Task: estimate the DFT-PBEsol result for chalcopyrite copper aluminium ditelluride.
Answer: average volume per atom 27.1 A^3/atom

Task: estimate the DFT-PBEsol result for CrTaNbC3 in No. 38 (ferromagnetic).
Answer: average volume per atom 10.3 A^3/atom

Measurements on ZrCo2 (Fd-3m) find a volume of 13.89 Å³/atom (diffraction).
Task: estimate the rSCAN result for ZrCo2 in No. 227.
Answer: average volume per atom 13.3 A^3/atom

Q: What does SevenNet-0 (machine-learned potential) give for Cs2LiBiBr6 in No. 123?
A: The average volume per atom is 38.4 A^3/atom.

Task: estimate the DFT-PBEsol result for Mg3Cd2O5 in I4/mmm (+1.2% biaxial strain in the (100) plane).
Answer: average volume per atom 11.3 A^3/atom

Task: estimate the BLYP+D3 result for KAlTe2 in I4/mcm.
Answer: average volume per atom 33.7 A^3/atom

Q: What does DFT-PBE give for Cr6BC3 in No. 38?
A: The average volume per atom is 9.1 A^3/atom.

Task: estimate the rev-vdW-DF2 result for ordered In0.125Ga0.875N in No. 35.
Answer: average volume per atom 11.9 A^3/atom

Q: What does AM05 give for Sn3Si4Ge7 in No. 160 (ordering with R3m symmetry, 43% of pairs unlike)?
A: The average volume per atom is 24.8 A^3/atom.

Q: What does DFT (LDA) give for GaAl2BP4 in No. 25?
A: The average volume per atom is 17.6 A^3/atom.

Task: estimate the DFT-PBE result for NaLiTaNbO6 in R3 (+3.6% biaxial strain in the (0001) plane).
Answer: average volume per atom 12.3 A^3/atom

In experiments on unstrained Lu2CdS4 (Fd-3m), the volume is 23.41 Å³/atom (diffraction).
Q: What does DFT (r2SCAN) give for Lu2CdS4 thiospinel ((001) plane strained biaxially by +1.6%)?
A: The average volume per atom is 24.5 A^3/atom.

Task: estimate the WC result for CaMnFeP2 in No. 119 ((001) plane strained biaxially by -1%).
Answer: average volume per atom 14.1 A^3/atom

In experiments on AuTe2Cl (Cmcm) at ambient pressure, the volume is 26.16 Å³/atom (diffraction).
Task: estimate the DFT (r2SCAN) result for AuTe2Cl in No. 63 (at 1.5 gigapascals).
Answer: average volume per atom 26.4 A^3/atom

When unstrained TaPbSe2 (P-6m2) is measured, the volume is 23.96 Å³/atom (diffraction).
Task: estimate the DFT (LDA) result for TaPbSe2 in No. 187 (-1% strain applied along the [11-20] axis).
Answer: average volume per atom 23.1 A^3/atom

Task: estimate the PET-OMAD-S (machine-learned potential) result for Ga2AlAs3 in No. 44 ((001) plane strained biaxially by +1.5%).
Answer: average volume per atom 23.1 A^3/atom

Q: What does DFT-PBE give for ordered CaTe0.75Se0.25 in No. 221?
A: The average volume per atom is 31.2 A^3/atom.

Experimentally, BaFe2As2 (I4/mmm) has a volume of 20.43 Å³/atom (293 K, diffraction).
Task: estimate the optB88-vdW result for tetragonal barium iron arsenide.
Answer: average volume per atom 20.4 A^3/atom

Q: What does DFT-PBEsol give for InGa2P3 in No. 44 ((001) plane strained biaxially by +2%)?
A: The average volume per atom is 22.2 A^3/atom.

Q: What does DFT (LDA) give for HgPBr in No. 8 ((001) plane strained biaxially by -1.5%)?
A: The average volume per atom is 25.0 A^3/atom.

Q: What does MACE-MPA-0 (machine-learned potential) give for CoPd in R-3m?
A: The average volume per atom is 13.5 A^3/atom.

Q: What does DFT-PBEsol give for ordered Ga0.5Al0.5P in No. 160?
A: The average volume per atom is 20.6 A^3/atom.

Task: estimate the PET-OMAD-S (machine-learned potential) result for Lu2CoRu5B4 in No. 65 ((010) plane strained biaxially by -1%).
Answer: average volume per atom 12.2 A^3/atom

Q: What does DFT-PBE give for TiFe3Co2 in No. 65 ((010) plane strained biaxially by -2%) (remark: doubtful)?
A: The average volume per atom is 11.7 A^3/atom.